Calculated properties

At the DFT-PBEsol level, W3Mo3Al2 (space group Pmm2) shows an average volume per atom of 15 Å³/atom.

At the r²SCAN+D3(BJ) level, VSe₂ (vanadium diselenide) (space group P6₃/mmc, No. 194) shows a formation energy from the elements of -0.8 eV atom⁻¹.

In the lab, Si (Fd-3m) shows a volume of 20.02 Å³/atom (298 K, diffraction). At the DFT-r2SCAN level, lonsdaleite silicon shows an average volume per atom of 20 Å³/atom.

At the DFT-r2SCAN level, Zn_Ga (site 2 of 3) in MgAg₂Ga₅ intermetallic (space group Pbam, No. 55) (1 in 20) shows an electronic density of states near the Fermi level (within about 0.4 eV) of 0.300 states/eV per atom.

According to r²SCAN+SOC, the (10-10) surface plane of La₃Rh₂In₃ intermetallic (space group P-62m, No. 189) (13.2 Å film) has a WF of 2.5 eV.

At the DFT-HSE06 level, the La₆P₅S(010) surface (space group C2/m, No. 12) (18.9 Å film) shows a calculated bandgap energy of 0.0 eV.

At the DFT (LDA) level, Sr3Nb2O8 (space group R-3m) shows a harmonic average of the effective mass of holes over crystal directions of 2.181 mₑ.

At the DFT-PBEsol level, neutral Cᵢ in YPt₂B₂C (yttrium platinum borocarbide) (space group I4/mmm, No. 139) (30-atom cell, from the pure elements) shows a defect formation energy of 3.0 eV.

At the DFT-r2SCAN level, a neutral Sn vacancy (4-fold site) in Ba2Pd4AuSn3 (space group P-4m2) (40-atom cell, from the pure elements) (remark: doubtful) shows a defect formation energy of 1.4 eV.

At the MS-PBEl level, the GaAl₃BAs₅(11-20) surface (space group R3m, No. 160) (3.9 Å film) shows an ionization potential of 5.5 eV.

According to DFT-r2SCAN, the (101) surface plane of vanadium iron germanide (V₄FeGe₃) (space group I4/mcm, No. 140) (8.5 Å film) (remark: doubtful) has a mean NN distance of 2.478 angstrom, a film thickness t from the outermost nuclear positions of 7.184 angstrom and a shortest interatomic contact of 2.424 angstrom.

According to DFT-r2SCAN, Br substituting for Se in a sheet of CdPSe2S (1 in 12) (remark: doubtful) has a WF of 5.5 eV.

At the PET-OMat-S (machine-learned potential) level, Ag₄Te₃SeS₂ (space group Cm, No. 8) shows an average volume per atom of 27 Å³/atom.

According to DFT-PBEsol, In_Si (next to 1 Si and 3 Sn) in Si₂GeSn (space group R-3m, No. 166) (1 in 16) has an electronic density of states near the Fermi level (within about 0.4 eV) of 0.110 states/eV per atom.

At the DFT-r2SCAN level, neutral Vac_C (site 4 of 4) in niobium molybdenum aluminum carbide (Nb₃Mo₃Al₂C₄) (space group P3m1, No. 156) (48-atom cell, from the pure elements) shows a defect formation energy of 0.0 eV.

At the DFT-r2SCAN level, the (101) surface of SrGaAlSe4 (space group P4/nbm) (4.8 Å film) shows an ionization potential of 5.8 eV.